Simulation summary

Within r2SCAN meta-GGA, tetragonal CaSnTe2 (space group #123) (ε_biax = -3% in the (001) plane) is found to have a unit-cell edge length a of 4.383 Å, a lattice parameter c of 6.424 Å, a calculated density of 5.569 g/cm³, an average nearest-neighbor distance of 3.100 Å, a shortest Ca nearest-neighbour distance of 3.100 Å and a longest Ca–X distance (X = first-shell neighbor) of 3.212 Å.

TiIn (space group Pmma) was studied in LDA (VWN), where its mean Fermi speed equals 2.202 10⁵ m/s.

Within DFT (PBEsol), orthorhombic Rb2PdTeSe (space group #44) is found to have a θ_D from elastic constants of 150.2 K.

V6GeSn (space group Pm-3) was studied in DFT (PBEsol) (remark: doubtful), where its room-temperature resistivity equals 166.0 μΩ-cm.

monoclinic BaLaH5 (space group #15) was studied in r2SCAN meta-GGA, where its min. optical phonon freq. at Γ (imag. as negative) equals -251.5 cm⁻¹.

rhombohedral MoSiC2 (space group #160) was studied in PET-MAD-S 1.6 (machine-learned potential), where its bulk modulus K equals 214 GPa.

Within HSE06 hybrid DFT, tetragonal FeNi2CuN (space group #123) (remark: doubtful) is found to have a mean atomic volume of 11.1 Å3/atom.

monoclinic Y2CoAl3 (space group #8) was studied in DFT (PBEsol), where its bulk modulus K equals 86 GPa.

Within DFT (PBEsol), CsLi2P (space group Pmmn) is found to have a calculated density of 3.048 g/cm³, an average nearest-neighbor distance of 2.750 Å, a unit-cell edge length a of 4.339 Å, a lattice constant b of 6.802 Å, a lattice parameter c of 6.563 Å and an avg. NN distance at the P site (6 neighbors) of 2.528 Å.

Within HSE06 hybrid DFT, hexagonal KLaO2 (space group #194) is found to have an E_f of -2.69 eV per atom.

Within r2SCAN meta-GGA, rhombohedral Al4BP5 (space group #160) is found to have a min. optical phonon freq. at Γ (imag. as negative) of 78.21 cm⁻¹.

Within PET-OMAD-S (machine-learned potential), hexagonal Cu3P (space group #194) is found to have a mean atomic volume of 12.2 Å3/atom. Experimentally, Cu3P (P63cm) has a volume of 12.48 Å³/atom (diffraction).

trigonal MgLaNi2Ga2 (space group #164) was studied in DFT (PBEsol) (remark: without LO-TO splitting), where its highest-frequency Γ mode without LO–TO splitting equals 306 cm⁻¹.

Within HSE06 hybrid DFT, orthorhombic Ni5Sb (space group #65) is found to have a theoretical bandgap energy of 0.00 eV.

rhombohedral SnGeBi2S5 (space group #160) was studied in r²SCAN+rVV10 (remark: doubtful: differences from other cells or methods may come from unequal k-meshes, smearings or other settings; without LO-TO splitting), where its highest-frequency Γ mode without LO–TO splitting equals 285 cm⁻¹.

monoclinic CsGaS2 (space group #5) (using the CsGaSe2 cell parameters) was studied in r²SCAN+D3(BJ)-ATM, where its average ε_∞ equals 3.041 and its zero-frequency electronic refractive index (directional average) equals 1.744.

Co4Ti3Fe (space group Im-3m) was studied in WC, where its electronic density of states near the Fermi level (within about 0.2 eV) equals 1.583 states/eV per atom, its spin polarization near the Fermi level equals -22.15 % and its largest on-site spin moment equals 2.655 Bohr magnetons.

Within mTASK, orthorhombic SnGeSi2O8 (space group #35) is found to have a theoretical bandgap energy of 4.50 eV.

orthorhombic Al3AsSb2 (space group #44) was studied in DFT (PBEsol), where its theoretical smallest direct gap equals 1.053 eV.

Within MACE-MPA-0 (machine-learned potential), Al4TiO8 (space group C2/m) is found to have a bulk modulus K of 166 GPa.

orthorhombic ZnCd2Te3 (space group #36) was studied in M11-L, where its theoretical bandgap energy equals 2.11 eV.

monoclinic NaTaOCl4 (space group #5) (under biaxial strain of -2.4% in the (100) plane, other dimensions fixed) was studied in rVV10, where its strain energy per atom equals 13.48 meV per atom and its mean in-plane stress (negative in compression) equals -4.408 GPa.

Ag2CdVS2Te2 (space group Fmm2) was studied in r²SCAN+rVV10, where its total magnetic moment per atom equals 0.14 μB/atom.

Within PET-OMat-S (machine-learned potential), tetragonal SrCu2GeSi (space group #107) is found to have a min. optical phonon freq. at Γ (imag. as negative) of 70.34 cm⁻¹.

orthorhombic NbWAsP (space group #44) was studied in HSE06 hybrid DFT, where its theoretical bandgap energy equals 0.00 eV.

tetragonal PtAg8 (space group #139) was studied in EAM (force field) (remark: without LO-TO splitting), where its highest-frequency Γ mode without LO–TO splitting equals 164 cm⁻¹.

Within SOGGA, PSeBr (space group R3m) (remark: doubtful: it includes the strain energy of another functional's geometry) is found to have an E_f of -0.19 eV per atom.

orthorhombic Li2GeSSe2 (space group #36) was studied in PBE0-1/3 (remark: without LO-TO splitting), where its highest-frequency Γ mode without LO–TO splitting equals 371 cm⁻¹.

orthorhombic CsMg3ZnPAs2 (space group #25) was studied in LAK (remark: doubtful: it includes the strain energy of another functional's geometry), where its E_f equals -0.68 eV per atom.

trigonal Al2MoVN4 (space group #156) was studied in r2SCAN meta-GGA (remark: without LO-TO splitting), where its highest-frequency Γ mode without LO–TO splitting equals 769 cm⁻¹.

tetragonal Al4PAs2Sb (space group #111) was studied in PET-OMAD-S (machine-learned potential), where its C44 equals 45.57 GPa, its Poisson's ratio (Hill) equals 0.274, its empirical Vickers hardness estimate equals 5.290 GPa, its polycrystalline P-wave velocity equals 5.595 km/s, its isotropic aggregate V_S equals 3.120 km/s and its θ_D from elastic constants equals 360.2 K.

Within DFT (PBEsol), La2MnFeO6 (space group R-3) (remark: without LO-TO splitting) is found to have a highest-frequency Γ mode without LO–TO splitting of 611 cm⁻¹.